First-principles data

MoSrPO$_{2}$ [P4/mmm] by r2SCAN meta-GGA -> cell parameter a 4.033 Å, c 4.815 Å, density 5.226 g/cm3, nearest-neighbor distance averaged over all atoms 2.262 Å, shortest Sr–X distance (X in the first shell) 2.852 Å, maximum first-shell Sr–neighbour separation r$_{max}$ 3.141 Å
ordered Rb$_{2}$Al$_{2.5}$In$_{0.5}$ [Imm2], +2% biaxial strain in the (001) plane by HSE06 hybrid DFT -> calculated E$_{g}$ 0.39 eV
wurtzite silicon carbide, started as wurtzite by GGA-PBEsol (remark: without LO-TO splitting) -> top zone-centre optical mode 826 cm-1 [expt.: SiC (3C (zinc blende), F-43m): highest zone-centre phonon = 797.5 cm⁻¹ (292 K, FTIR reflectance)]
ZrTeBrI [R3m] by rVV10 -> lowest q = 0 optical phonon frequency ν$_{opt}$ (minus sign if imaginary) 55.97 cm-1
Rb$_{2}$GeBr$_{2}$I$_{2}$ [I4/mmm] by PET-OMat-S (machine-learned potential) -> E$_{form}$ -1.27 eV atom⁻¹
ZnCo$_{3}$ [Imm2], on the lattice of Rh3Zn by r2SCAN meta-GGA -> total magnetic moment per atom 1.40 Bohr magnetons per atom
Al$_{8}$C$_{2}$S$_{7}$O [Cm] by r2SCAN meta-GGA -> hole effective mass (harmonic mean over directions) 1.181 m0
Cd4Hf3SnO12 [P-1], +3% uniaxial strain along [001] by GGA-PBEsol -> median optical transition energy 7.254 eV, total energy per atom referenced to zero strain 7.835 meV/atom, uniaxial stress σ (positive in tension) 6.906 GPa
TaMo3Se8 [P-6m2], +1.6% biaxial strain in the (0001) plane, other dimensions held by rev-vdW-DF2 -> mean density of states in a window of roughly ±0.4 eV centred on E$_{F}$ 0.215 states/eV per atom, total energy per atom referenced to zero strain 6.709 meV/atom, direction-averaged in-plane stress σ$_{ip}$ (positive for tension) 3.271 GPa
Zn$_{2}$CuPdBa$_{4}$ [P-6m2] by HSE03 -> mean density of states in a window of roughly ±0.2 eV centred on E$_{F}$ 0.950 states/eV per atom
CuV$_{2}$ [P-3m1] by r2SCAN meta-GGA -> mean atomic volume 12.8 A^3/atom
WTa$_{2}$Ge$_{2}$ [P4/mbm] by GGA-PBEsol -> E$_{form}$ -0.15 eV atom⁻¹